Computed values

At the SCAN level, KLiSe (P4/nmm) shows a volume of 24.2 Å³ per atom. In experiments on it, the volume is 24.62 Å³/atom (diffraction).